Calculated properties

| Crystal | Space group | Case | Theory | Remark | Result | experiment |
|---|---|---|---|---|---|---|
| Sr$_{4}$Ti$_{3}$O$_{10}$ | I4/mmm, tetragonal | -0.8% uniaxial strain along [100] | PBEsol | - | computed E$_{g}$ 1.82 eV | Sr4Ti3O10 (I4/mmm): band gap = 3.39 eV (film, 49.3 nm, in the basal plane, ellipsometry and reflectivity) |
| ordered KCl$_{0.25}$Br$_{0.75}$ | Cmmm, orthorhombic | - | PBE | - | ΔH$_{f}$ -1.81 eV atom⁻¹ | - |
| HgZn$_{5}$Te$_{6}$ | Cm, monoclinic | -3% biaxial strain in the (100) plane | PBEsol | - | cell volume per atom 27.8 Å3/atom | - |
| SnPb | Fm$\bar{3}$m, cubic | - | PBE | doubtful | ⟨v$_{F}$⟩ 14.26 10⁵ m/s | - |
| Be$_{5}$CoO$_{6}$ | Cm, monoclinic | - | LDA | not the ground state | net magnetization 0.25 Bohr magnetons per atom | - |
| SiWO$_{5}$ | I4mm, tetragonal | - | PBE | - | min. optical phonon freq. at Γ (imag. as negative) -196.3 cm⁻¹ | - |
| NbSe2 | - | sheet | LDA | - | E$_{vac}$ − E$_{F}$ 5.76 eV | - |
| PtS | P6$_{3}$/mmc, hexagonal | - | PBEsol | - | density of states within about 0.2 eV of the Fermi energy 0.550 states/eV per atom | - |